corundum-type Ta$_2$Mg$_4$O$_9$ (pressure: 12 GPa) was studied in hybrid DFT (HSE06), where its lattice constant a equals 5.053 Å, its lattice constant c equals 13.69 Å, its density equals 6.616 g/cm³, its mean distance to the nearest neighbour equals 1.932 Å, its shortest distance from O to its first shell of neighbours equals 1.883 Å and its longest distance from O to its first shell of neighbours equals 2.136 Å. When Ta2Mg4O9 (P-3c1) at ambient pressure is measured, a = 5.161, c = 14.043 Å.
AlGa$_3$Zr$_4$ (Pmm2) was studied in DFT (r2SCAN), where its lattice constant a equals 3.843 Å, its lattice constant b equals 3.944 Å, its lattice constant c equals 10.26 Å, its density equals 6.416 g/cm³ and its mean distance to the nearest neighbour equals 2.677 Å.
WMoTa$_2$S$_8$ (Pmm2) was studied in r2SCAN+D3(BJ), where its lattice constant a equals 3.253 Å, its lattice constant b equals 12.22 Å, its lattice constant c equals 5.646 Å, its density equals 6.644 g/cm³ and its mean distance to the nearest neighbour equals 2.421 Å.
Within r2SCAN+rVV10, ScGeSbSe4 (R3m) (+0.8% biaxial strain in the (0001) plane) is found to have a lattice constant a of 3.932 Å, a lattice constant c of 39.65 Å, a density of 5.210 g/cm³, a mean distance to the nearest neighbour of 2.695 Å, a shortest distance from Sb to its first shell of neighbours of 2.747 Å and a longest distance from Sb to its first shell of neighbours of 3.073 Å.
Within DFT (r2SCAN), SnY$_3$Mg$_2$ (P$\bar{3}$m1) (-1.2% (0001) biaxial strain) is found to have a lattice constant a of 5.256 Å, a lattice constant c of 6.563 Å, a density of 4.589 g/cm³, a mean distance to the nearest neighbour of 3.178 Å, a shortest distance from Y to its first shell of neighbours of 3.171 Å and a longest distance from Y to its first shell of neighbours of 3.768 Å.
Within hybrid DFT (HSE06), Sr$_2$Si$_3$O$_8$ (C2/m) is found to have a lattice constant a of 11.65 Å, a lattice constant b of 5.669 Å, a lattice constant c of 4.707 Å, a density of 4.387 g/cm³, a mean distance to the nearest neighbour of 1.850 Å and a β of the conventional cell of 109.4 °.
Within DFT (r2SCAN), GaAlFe$_2$K$_2$H$_{12}$ (C2) is found to have a lattice constant a of 12.47 Å, a lattice constant b of 7.439 Å, a lattice constant c of 4.294 Å, a density of 2.651 g/cm³, a mean distance to the nearest neighbour of 1.704 Å and a β of the conventional cell of 110.1 °.
MnFe2Al3 (P4/mmm) was studied in DFT (PBEsol), where its lattice constant a equals 2.850 Å, its lattice constant c equals 8.756 Å, its density equals 5.779 g/cm³ and its mean distance to the nearest neighbour equals 2.463 Å.
Within DFT (PBE), Mn$_9$Dy$_5$As$_7$ (P$\bar{6}$) is found to have a lattice constant a of 10.20 Å and a lattice constant c of 3.921 Å.
CuLiNaF$_6$ (P$\bar{3}$1c) was studied in DFT (r2SCAN), where its lattice constant a equals 5.000 Å, its lattice constant c equals 9.655 Å, its density equals 3.296 g/cm³ and its mean distance to the nearest neighbour equals 1.897 Å.
PtTiTe$_4$ (P2/m) (pressure: 1.5 GPa) was studied in r2SCAN+D3(BJ), where its lattice constant a equals 5.893 Å, its lattice constant b equals 3.919 Å, its lattice constant c equals 6.718 Å, its density equals 8.064 g/cm³ and its mean distance to the nearest neighbour equals 2.710 Å.
Within DFT (r2SCAN), Cu$_2$NiTaTi (P4/nmm) (-1.2% (110) biaxial strain) is found to have a lattice constant a of 3.119 Å, a lattice constant c of 13.79 Å, a density of 10.27 g/cm³, a mean distance to the nearest neighbour of 2.510 Å, a shortest distance from Ni to its first shell of neighbours of 2.462 Å and a longest distance from Ni to its first shell of neighbours of 2.610 Å.
Co$_4$Zr$_3$Hf (Pmmm) was studied in DFT (PBEsol), where its lattice constant a equals 3.127 Å, its lattice constant b equals 4.413 Å, its lattice constant c equals 8.884 Å, its density equals 9.319 g/cm³ and its mean distance to the nearest neighbour equals 2.689 Å.
NiMnCu$_4$Ge$_2$S$_8$ (Amm2) was studied in DFT (PBEsol), where its lattice constant a equals 7.438 Å, its lattice constant b equals 7.444 Å, its lattice constant c equals 10.29 Å, its density equals 4.487 g/cm³ and its mean distance to the nearest neighbour equals 2.242 Å.
Within DFT (r2SCAN), anti-rutile dititanium nitride (-1.2% (110) biaxial strain) is found to have a lattice constant a of 4.930 Å, a lattice constant c of 2.991 Å, a density of 5.015 g/cm³, a mean distance to the nearest neighbour of 2.058 Å, a shortest distance from Ti to its first shell of neighbours of 2.050 Å and a longest distance from Ti to its first shell of neighbours of 2.084 Å. In the lab, unstrained Ti2N (P42/mnm) shows a density of 4.91 g/cm³ (X-ray density). In the lab, unstrained Ti2N (β, TiO2 type, P42/mnm) shows a = 4.946, c = 3.03 Å.
Within DFT (r2SCAN), Ga$_6$AuLa (P4/mmm) (-1.5% (001) biaxial strain) is found to have a lattice constant a of 4.448 Å, a lattice constant c of 7.820 Å, a density of 8.094 g/cm³, a mean distance to the nearest neighbour of 2.645 Å, a shortest distance from La to its first shell of neighbours of 3.362 Å and a longest distance from La to its first shell of neighbours of 3.371 Å.
Al$_2$LuLaO$_6$ (P$\bar{3}$m1) (pressure: 10 GPa) was studied in hybrid DFT (HSE06), where its lattice constant a equals 3.474 Å, its lattice constant c equals 11.26 Å, its density equals 6.546 g/cm³, its mean distance to the nearest neighbour equals 1.910 Å, its shortest distance from La to its first shell of neighbours equals 2.317 Å and its longest distance from La to its first shell of neighbours equals 2.317 Å.
C$_{14}$H$_{12}$O$_8$S$_4$ (P$\bar{1}$) (-1% (001) biaxial strain) was studied in HSE06+D3, where its lattice constant a equals 6.773 Å, its lattice constant b equals 7.888 Å, its lattice constant c equals 8.510 Å, its density equals 1.683 g/cm³, its mean distance to the nearest neighbour equals 1.247 Å and its shortest distance from C to its first shell of neighbours equals 1.086 Å. As measured, C14H12O8S4 (P-1) has a = 6.867, b = 7.878, c = 8.434 Å (single crystal, 100 K, single-crystal X-ray diffraction, on the paper's own axes).
GaAl$_2$Mn (P6$_3$/mmc) (uudd state) was studied in DFT (PBEsol), where its lattice constant a equals 4.114 Å, its lattice constant c equals 7.911 Å, its density equals 5.116 g/cm³ and its mean distance to the nearest neighbour equals 2.477 Å.
Pd5SnTe2 (I4/mmm) (-2% biaxial strain in the (001) plane) was studied in r2SCAN+D3(BJ), where its lattice constant a equals 3.932 Å, its lattice constant c equals 19.86 Å, its density equals 9.799 g/cm³, its mean distance to the nearest neighbour equals 2.675 Å, its shortest distance from Sn to its first shell of neighbours equals 2.780 Å and its longest distance from Sn to its first shell of neighbours equals 2.822 Å.
Within HSE06+D3, C$_2$H$_3$P (Cmc2$_1$) (pressure: 1.5 GPa) is found to have a lattice constant a of 6.007 Å, a lattice constant b of 5.304 Å, a lattice constant c of 9.016 Å, a density of 1.342 g/cm³, a mean distance to the nearest neighbour of 1.225 Å and a shortest distance from P to its first shell of neighbours of 1.537 Å.
Bi$_2$NiCoZr$_2$ (P$\bar{4}$m2) was studied in DFT (r2SCAN), where its lattice constant a equals 4.393 Å, its lattice constant c equals 6.210 Å, its density equals 9.951 g/cm³ and its mean distance to the nearest neighbour equals 2.668 Å.
Within DFT (PBEsol), Fe$_2$Si (diiron silicide) (P$\bar{3}$m1) is found to have a lattice constant a of 3.885 Å, a lattice constant c of 4.777 Å, a density of 7.435 g/cm³, a mean distance to the nearest neighbour of 2.360 Å, a shortest distance from Fe to its first shell of neighbours of 2.345 Å and a longest distance from Fe to its first shell of neighbours of 2.401 Å. Experimentally, Fe2Si (P-3m1) has a = 4.05, c = 5.09 Å (hexagonal). Experimentally, Fe2Si (phase not stated) has a density of 7 g/cm³.
Within DFT (r2SCAN), MoHfSi (Pnma) is found to have a lattice constant a of 6.935 Å, a lattice constant b of 3.481 Å, a lattice constant c of 8.170 Å, a density of 10.19 g/cm³ and a mean distance to the nearest neighbour of 2.577 Å.